DFT results

* tetragonal Ga2S2Te (I41md, no. 109), uniaxial strain ∥ [100]: +0.5%: HSE (remark: doubtful) direction-averaged hole mass mh (harmonic mean) 1.701 m0
* cubic ScTiMn4 (F-43m, no. 216), ↑↑↓↓ spin order: DFT-LDA density of states within about 0.2 eV of the Fermi energy 1.515 states/eV per atom, largest single-site spin moment (m_max) 0.000 μ_B
* monoclinic Cs3Au2I (C2/m, no. 12), C2/m-type ordering: GGA-PBEsol (remark: doubtful) direction-averaged hole mass mh (harmonic mean) 1.401 m0
* MnTeS2 (R-3m), -2% biaxial strain in the (0001) plane: HSE density of states within about 0.2 eV of the Fermi energy 0.438 states/eV per atom, spin polarization near the Fermi level 30.93 %, largest single-site spin moment (m_max) 3.679 μ_B
* NaBrF2 (R-3m), -3.6% biaxial strain in the (0001) plane: HSE calculated minimum vertical band gap 2.966 eV, median ħω of optical transitions 11.06 eV, E_strained − E_unstrained 7.781 meV atom⁻¹, average in-plane stress (σxx + σyy)/2 (tensile > 0) -1.796 GPa
* cubic CrCu3 (Pm-3m, no. 221): BEEF-vdW (remark: not the ground state) formation energy from the elements 0.21 eV/atom
* cubic LiVPtZn (F-43m, no. 216): N12 K0 149 GPa
* Pd6CuAu (P2/m): N12 (remark: doubtful: the average over energy may be far from the value at the Fermi level itself, and can even change the other way) density of states within about 0.2 eV of the Fermi energy 1.494 states/eV per atom
* cubic TiReCo4 (F-43m, no. 216): GGA-PBEsol density of states within about 0.2 eV of the Fermi energy 1.753 states/eV per atom, spin polarization near the Fermi level -11.08 %, largest single-site spin moment (m_max) 0.465 μ_B
* orthorhombic V4O9 (Pnma, no. 62): GGA-PBEsol volume per atom 11.2 Å³/atom; vs lab value: volume = 11.76 Å³/atom (diffraction)
* NbNi2 (I4/mmm): PBEsol+DMFT max. long-lived d moment (PM state) 0.109 μ_B, instantaneous d-shell moment (maximum over sites) 1.746 μ_B, QP mass enhancement 1.244
* orthorhombic Co2NiPtAl4 (Pmm2, no. 25): HSE (remark: doubtful) K0 166 GPa
* rhombohedral HgZn3Se2Te2 (R3m, no. 160): MACE-MPA-0 (machine-learned potential) K0 44 GPa
* cubic CoIr3 (Pm-3m, no. 221): PET-OMat-S (machine-learned potential) volume per atom 13.6 Å³/atom
* RhPt2Cu4Ni (I4/mmm), -1.5% biaxial strain in the (001) plane: MN15-L calculated band gap 0.00 eV
* trigonal PbBi2O6 (P-31m, no. 162): r²SCAN volume per atom 16.1 Å³/atom